First-principles data

InOCl (indium oxychloride) (Pmmn) | DFT-HSE06 | computed energy gap 4.00 eV
RhPtB (Fdd2) | DFT-r2SCAN | computed energy gap 0.00 eV
TiGeO₃ (R3̄) | DFT-HSE06 | computed energy gap 1.92 eV
BiKTe₂ (R3̄m) | DD-r2SCANH with spin-orbit coupling | computed energy gap 1.00 eV
Zr₂OSe₃ (P2₁/m) | r2SCAN+rVV10 | computed energy gap 1.45 eV
Ba2Ag9Al8 (R-3m) | DFT-r2SCAN | computed energy gap 0.00 eV
S₅O₈Cl₆ (C2) | r2SCAN+D4 | computed energy gap 2.34 eV
TlGeI₃ (Pnma) | DFT-HSE06 | computed energy gap 2.47 eV
Hf₂PbO₆ (P4₂/mnm) | DFT-HSE06 | computed energy gap 3.23 eV
RbLi3TiO4 (P-1) | DFT-HSE06 | computed energy gap 6.22 eV
HfMnO₃ (R3̄) | DFT-PBE | computed energy gap 2.36 eV
tetragonal thallium indium ditelluride | DFT-HSE06 | computed energy gap 1.17 eV; vs measured: band gap = 0.86 eV (indirect)
Ni₂UB₂C (I4/mmm) | DFT-r2SCAN | computed energy gap 0.00 eV
Cr₂O₃F (Pmc2₁) | r2SCAN+U | computed energy gap 0.00 eV
Bi₂SeS₂ (Pnma) | DFT-HSE06 | computed energy gap 1.63 eV
AlRu₂Sc (Fm3̄m) | DFT-r2SCAN | computed energy gap 0.00 eV
Cs2TlF5 (P4/mmm) | DFT-HSE06 | computed energy gap 5.04 eV
Cs₄I₃Br (Pmm2) | DFT-HSE06 | computed energy gap 4.62 eV
TiLaLiO₄ (I4̄) | DFT-HSE06 | computed energy gap 5.70 eV
GaBiTeO₆ (P312) | DFT-HSE06 | computed energy gap 3.59 eV; vs measured: band gap = 3.49 eV (298 K, UV-vis diffuse reflectance)
Bi₂TbO₄Br (P4/mmm) | r2SCAN+rVV10 (remark: 4f levels left out) | computed energy gap 1.68 eV
PbAs2O6 (P-31m) | r2SCAN+rVV10 | computed energy gap 2.98 eV
Tc₂SrAs₂ (I4/mmm) | DFT-r2SCAN | computed energy gap 0.00 eV
Bi₂LaLi₃ (P3̄m1) | DFT-HSE06 | computed energy gap 0.35 eV
(H3O)2NaAl3F12 (R-3m) | DD-r2SCANH | computed energy gap 14.24 eV
TiPO₄Cl (P4/nmm) | DFT-HSE06 | computed energy gap 4.25 eV
Lu₂CaO₄ (Fd3̄m) | DFT-HSE06 | computed energy gap 5.44 eV
MgCu₂GeSe₄ (Pmn2₁) | DFT-HSE06 | computed energy gap 1.33 eV
MgCO3 (P6322) | r2SCAN0 | computed energy gap 6.59 eV
NaScSi2O6 (C2/c) | DFT-HSE06 | computed energy gap 7.06 eV
Ca₄SmO(BO₃)₃ (samarium calcium oxyborate) (Cm) | DFT-PBE (remark: 4f levels left out) | computed energy gap 4.41 eV
PtMg₂O₄ (Cmmm) | DFT-r2SCAN | computed energy gap 2.34 eV